Calculated properties

## Sc2Ti2O7 (space group C2/m)
GW (G₀W₀@PBE) results
calculated smallest valence-to-conduction band gap at the same k-point: 5.951 eV

## TiPt5 (space group Cmmm)
HSE06 results
bulk elastic modulus: 262 GPa

## Zr2Mo3Ir (space group R-3m), +4.5% shear strain between [11-20] and [1-100]
r2SCAN-L results
electronic density of states near the Fermi level (within about 0.2 eV): 0.774 states/eV per atom

## Rb2NaMgF6 (space group Fm-3m)
PBEsol results
frequency of the lowest Γ-point optical mode (negative values denote imaginary frequencies): 73.98 cm-1

## ScPdGa (space group Cmcm)
PBEsol results
remark: without LO-TO splitting
ω_max(Γ): 243 cm-1

## Y2HfGa5 (space group I4mm)
PBEsol results
electronic density of states near the Fermi level (within about 0.2 eV): 0.490 states/eV per atom
shear modulus (VRH average): 37.08 GPa
aggregate Young's modulus Y (VRH): 97.47 GPa
elastic stiffness constant C11: 140.8 GPa
elastic stiffness constant C12: 60.78 GPa
elastic stiffness constant C13: 58.12 GPa

## zinc carbodiimide (space group R-3m), -0.8% biaxial strain in the (11-20) plane
PBEsol+U results
atomic volume: 10.0 A^3/atom
lab value: unstrained ZnCN2 (I-42d): volume = 13.16 Å³/atom (293 K, diffraction)

## Ca3Tl3SeS2Cl3 (space group Cm), +1% uniaxial strain along [100]
r2SCAN+rVV10 results
lattice parameter along the a axis: 7.130 Å
b: 12.19 Å
length of lattice vector c: 8.133 Å
volumetric mass density: 4.828 g/cm³
nearest-neighbor distance averaged over all atoms: 2.846 Å
shortest Se nearest-neighbour distance: 2.911 Å

## SrRhO6I (space group P312)
HSE06 results
frequency of the lowest Γ-point optical mode (negative values denote imaginary frequencies): 125.3 cm-1

## RbLi2Bi (space group R3m), on the lattice of RbLi2Sb
LDA results
electronic density of states near the Fermi level (within about 0.2 eV): 0.057 states/eV per atom

## gamma-magnesium orthogermanate, +1% biaxial strain in the (001) plane
HSE06 results
calculated E_gap: 5.13 eV
lab value: Mg2GeO4 (spinel, Fd-3m): optical gap = 5.1 eV (film, spectroscopic ellipsometry)

## Sn2PbSiO8 (space group Cmmm), on the lattice of Sn2GeSiO8
B1WC results
calculated smallest valence-to-conduction band gap at the same k-point: 2.964 eV

## GaSBr (space group Pmn21)
rVV10 results
bulk elastic modulus: 23 GPa

## RbScIn2I6 (space group R3)
PBEsol results
bulk elastic modulus: 13 GPa

## cadmium carbodiimide (space group R-3m), -0.8% biaxial strain in the (11-20) plane
HSE06+BSE results
binding energy of the lowest zero-momentum exciton: 0.411 eV
BSE refractive index at 589 nm: 2.132

## InBN2 (space group P-4m2)
PBEsol results
reciprocal of the direction-averaged inverse hole effective mass: 0.293 m0
shear modulus (VRH average): 113.6 GPa
aggregate Young's modulus Y (VRH): 290.6 GPa
elastic stiffness constant C11: 397.7 GPa
elastic stiffness constant C12: 73.37 GPa